DFT results

compound; space group; expt.; theory; calculated band gap [eV]
EuGd2Te4; Pnma; -; HSE06; 1.37
Ca4Te3Se; P-4m2; -; DD-RSH-CAM with spin-orbit coupling; 3.67
orthorhombic BaSrY₄O₈; Pmc2₁, no. 26; -; HSE06; 5.01
orthorhombic La(CN₂)F; Cmcm, no. 63; -; optB86b-vdW; 2.66
trigonal Bi₄Ga₂S₉; P3̄c1, no. 165; -; HSE06+D3; 1.08
Rb4SnO4; P-1; -; r²SCAN; 2.82
lacunar spinel GaV₄Se₈; F4̄3m, no. 216; band gap = 0.17 eV (cubic lacunar spinel, single crystal, 300 K, infrared reflectivity); r²SCAN; 0.00
tetragonal Rh₂Zn₃; I4/mmm, no. 139; -; r²SCAN; 0.00
tetragonal AgCuAl₂S₄; I4̄, no. 82; -; rev-vdW-DF2; 1.63
monoclinic Au₂AsP₂; C2/m, no. 12; -; r²SCAN; 0.00
TiSn2O6; P42/mnm; -; an optimally tuned hybrid with spin-orbit coupling; 4.01
LiSO3Cl; C2/m; -; r2SCANh; 6.39